Simulation summary

Q: What does r2SCAN+rVV10 give for Te$_{3}$Se$_{3}$ (Cm, no. 8)?
A: The ΔH$_{f}$ is 0.12 eV per atom.

Q: What does r²SCAN give for 27R-SiC (R3m)?
A: The elastic shear modulus is 202 GPa and the elastic modulus is 468 GPa.
In experiments on SiC (phase not stated), the shear modulus is 170 GPa (polycrystal, 298 K). In experiments on SiC (α, P63mc), the Young's modulus is 390 GPa (ceramic, sintered).

Task: estimate the r²SCAN result for Ir2Al3 (P-4c2).
Answer: ΔH$_{f}$ -0.76 eV per atom

Task: estimate the r²SCAN result for Zr4C3Cl2 (P-3m1).
Answer: V/N 16.4 Å^3/atom

Q: What does r2SCAN+rVV10 give for a (130)-oriented surface of MgCs$_{2}$GeTe$_{4}$ (C2, no. 5)?
A: The surface energy σ is 0.22 J/m2.

Q: What does r²SCAN give for Nb$_{2}$Ta$_{13}$ (P4$_{2}$/mnm, no. 136)?
A: The V/N is 18.5 Å^3/atom.

Q: What does r2SCAN+rVV10 give for MgLiSb (P4/nmm, no. 129)?
A: The ΔH$_{f}$ is -0.59 eV per atom.

Q: What does r²SCAN give for TiMoRe2 (I4/mmm)?
A: The ΔH$_{f}$ is -0.34 eV per atom.

Q: What does HSEsol give for LaP (P63/mmc)?
A: The ΔH$_{f}$ is -1.73 eV per atom.
Experimentally, LaP (NaCl type, Fm-3m) has a formation enthalpy of -72.2 kcal/mol.

Q: What does r2SCAN+U give for BaCoS$_{2}$O$_{8}$ (C2/m, no. 12)?
A: The elastic shear modulus is 28 GPa and the elastic modulus is 71 GPa.

Q: What does r2SCAN0 give for BaHfB$_{2}$O$_{6}$ (R$\bar{3}$, no. 148)?
A: The ΔH$_{f}$ is -3.27 eV per atom.

Task: estimate the HSE result for Ba$_{3}$GeO (Pnma, no. 62).
Answer: theoretical minimum direct band gap 0.64 eV and theoretical E$_{g}$^SOC 0.63 eV
In experiments on it, the optical gap is 0.58 eV (at an unstated temperature, by diffuse reflectance, on a polycrystal) and the band gap is 0.58 eV (orthorhombic inverse perovskite, ceramic, 300 K, diffuse reflectance).

Task: estimate the r²SCAN result for the (01-18) surface of Sc3B4S (R-3m).
Answer: surface energy σ 1.56 J/m2

Task: estimate the r2SCAN+rVV10 result for CdKCl$_{3}$ (Pnma, no. 62).
Answer: elastic shear modulus 13 GPa and elastic modulus 34 GPa

Task: estimate the r²SCAN result for AlZn$_{3}$Ir$_{4}$ (Im$\bar{3}$m, no. 229).
Answer: density 15.27 g cm⁻³, energy above the convex hull of competing phases 44 meV atom⁻¹, cohesive energy 4.98 eV per atom and density of states at the Fermi energy 0.38 per eV per atom

Q: What does r2SCAN+rVV10 give for a (112)-oriented surface of MgLiKSiS$_{4}$ (I$\bar{4}$, no. 82)?
A: The surface energy σ is 0.64 J/m2.